With r²SCAN, we obtain for Cu8Ge3 [C2/m] a ΔE_f of 0.06 eV/atom. With r²SCAN+rVV10, we obtain for the Ni23Ge6Se4(010) surface [C222] a WF of 4.64 eV. With r²SCAN, we obtain for BaSrSF2 [Amm2] a magnetic moment of 0.00 μB/atom. With r²SCAN+rVV10, we obtain for Ag15Cd8MoSi8Te8Se24 [P1] a ΔE_f of -0.31 eV/atom. With r²SCAN, we obtain for the ScZn3As3(20-21) surface [P63mc] (remark: may be polar) a surface energy γ of 0.62 J m-2. Calculations on the cubic ThTaN3(110) surface with r²SCAN yield a valence band maximum below the vacuum level of 5.15 eV. With HSE06+D3, we obtain for CuMg2AlTe4 [I-4] an atomic volume of 29.1 Å3/atom. With HSE, we obtain for Rb2GdScO4 [Pnnm] a calculated smallest direct gap of 4.98 eV and a calculated band gap including spin-orbit coupling of 4.96 eV. With HSEsol, we obtain for Cs3SnTe3 [C2/c] an atomic volume of 45.7 Å3/atom. As measured, it has a volume of 45.48 Å³/atom (223 K, diffraction). Calculations on KNaMgSnSe4 [C2/c] with r²SCAN+rVV10 yield a magnetic moment of 0.00 μB/atom. Calculations on AgInSeS [I212121] with HSE yield a calculated smallest direct gap of 1.23 eV. Calculations on GaAlSeS [P63mc] with r²SCAN yield a ΔE_f of -0.85 eV/atom. With r²SCAN+rVV10, we obtain for Sr4AcAsSe4 [P21/m] a mass density of 5.18 g cm⁻³, a decomposition energy ΔE_d (compound minus competing phases) of 22 meV/atom and a cohesive energy E_c of 4.79 eV/atom. Calculations on Ba2Ca3O(O2)4 [C2] with r²SCAN yield a ΔE_f of -2.22 eV/atom. With HSE, we obtain for Te2O5 [P21] a calculated smallest direct gap of 3.37 eV. Calculations on Tl2Zn2Mo3O12 [P213] with HSE yield a calculated smallest direct gap of 5.16 eV and a calculated band gap including spin-orbit coupling of 4.88 eV.